Computed values

| Compound | Space group | Case | experimental value | Method | Remark | Result |
|---|---|---|---|---|---|---|
| Mg6ZnS7 | R-3m | - | - | PBE | - | effective mass of electrons 0.41 m_0 |
| Be2C | Fm-3m | -1.5% uniaxial strain along [110] | unstrained Be2C (Fm-3m): refractive index 2.635 | PBEsol | - | lowest ω_opt(Γ) (< 0 if imaginary) 638.4 cm⁻¹; direction-averaged optical dielectric constant 6.982; directionally averaged long-wavelength refractive index 2.642 |
| Ni₃Pt₃P₂ | P4̄m2, #115 | - | - | PBEsol | - | ρ 13.50 g/cm³; mean nearest-neighbour (NN) spacing 2.462 Å; lattice parameter along the a axis 3.605 Å; length of lattice vector c 7.791 Å; mean distance d_avg of the 12 nearest atoms from the P site 2.624 Å |
| NiRu | P4/mmm | - | - | PBEsol | - | ΘD (elastic) 506.0 K |
| SnPb₆Se₇ | I4/mmm, #139 | -2% uniaxial strain along [001] | - | PBE | - | ⟨ε⊥⟩ 0.190 % |
| GeSi2C2Sn | Imm2 | -0.75% biaxial strain in the (010) plane | - | LDA | - | atomic volume 14 A^3/atom |
| C15 ZrV2 | Fd-3m | +2.4% biaxial strain in the (001) plane, other dimensions held | - | MACE-MPA-0 (machine-learned potential) | - | lowest ω_opt(Γ) (< 0 if imaginary) -69.77 cm⁻¹ |
| AlGaInN₃ | P3m1, #156 | +1.5% biaxial strain in the (0001) plane | - | PBEsol | - | atomic volume 13 A^3/atom |
| cubic MoCaO₃ | - | - | - | PBE | - | lowest ω_opt(Γ) (< 0 if imaginary) -68.01 cm⁻¹ |
| FeSr₃Si₅O₁₄ | P1, #1 | - | - | r2SCAN | - | largest on-site spin moment 3.660 Bohr magnetons |
| GeSi2O6 | C222 | -2.4% biaxial strain in the (001) plane | - | rigid-ion Morse (force field) | - | E(ε) − E(0) 7.172 meV per atom; average in-plane normal stress (+ tensile, − compressive) -3.241 GPa |
| AlSrGeH | P3m1, #156 | - | highest zone-centre phonon 1250 cm⁻¹ (powder, infrared and inelastic neutron scattering) | PBEsol | without LO-TO splitting | highest phonon wavenumber at q = 0 (without LO–TO splitting) 1209 cm⁻¹ |
| WTiSi₄ | F222, #22 | -1.6% biaxial strain in the (001) plane | - | PBEsol | - | lattice parameter along the a axis 4.579 Å; b-axis length 8.062 Å; length of lattice vector c 8.633 Å; ρ 7.170 g/cm³; mean nearest-neighbour (NN) spacing 2.510 Å; minimum first-shell coordination distance d_min of Ti 2.546 Å |
| InY3Al2N6 | Cm | - | - | PBEsol | - | mean distance d_avg of the 4 nearest atoms from the Y site 2.247 Å |
| TaK₂SbO₆ | R3̄, #148 | on the lattice of Ag2TaSbO6 | - | SCAN | - | computed Eg 3.5 eV |
| fcc copper | - | +2% biaxial strain in the (001) plane, other dimensions held | - | PBEsol | doubtful | E(ε) − E(0) 5.898 meV per atom; average in-plane normal stress (+ tensile, − compressive) 6.605 GPa |